Calculated properties

1. barium iridium oxide (Ba4Ir6O19) in I23, no. 197: hybrid DFT (HSE06) calculated least direct gap 0.95 eV
2. Ba2SiTe4 in P21/m: hybrid DFT (HSE06) calculated least direct gap 1.82 eV, calculated band gap with spin-orbit coupling 1.60 eV
3. lanthanum titanium oxide (La2Ti3O9) in Cm, no. 8: hybrid DFT (HSE06) calculated least direct gap 3.68 eV
4. Cd3ZnO4 in P-43m: hybrid DFT (HSE06) calculated least direct gap 1.22 eV, density 6.41 g/cm³, energy above competing phases 42 meV/atom [measured: Cd3ZnO4 (alloy, Fm-3m): optical gap 2.8 eV]
5. Nb2WO8 in Pmn21: hybrid DFT (HSE06) calculated least direct gap 4.09 eV
6. LiMg2NiO4 in C2/m: r2SCAN+U calculated least direct gap 0.81 eV
7. F5Mo2O4Rb in Imm2, no. 44: HSE06+D3 calculated least direct gap 5.55 eV, calculated band gap with spin-orbit coupling 4.54 eV, density 3.92 g/cm³, energy above competing phases 5 meV/atom
8. AlNO6Si2Sr2 in P-42_1m, no. 113: hybrid DFT (HSE06) calculated least direct gap 5.61 eV
9. barium tin oxide (Ba3SnO5) in C2, no. 5: DFT (r2SCAN) calculated least direct gap 3.44 eV
10. CuKLaO6W in P2_1/m, no. 11: hybrid DFT (HSE06) calculated least direct gap 3.85 eV, density 6.45 g/cm³, energy above competing phases 45 meV/atom
11. LuYO3 in P63/mmc: hybrid DFT (HSE06) calculated least direct gap 4.81 eV
12. CoOsP7Si in Pc, no. 7: DFT (r2SCAN) calculated least direct gap 0.70 eV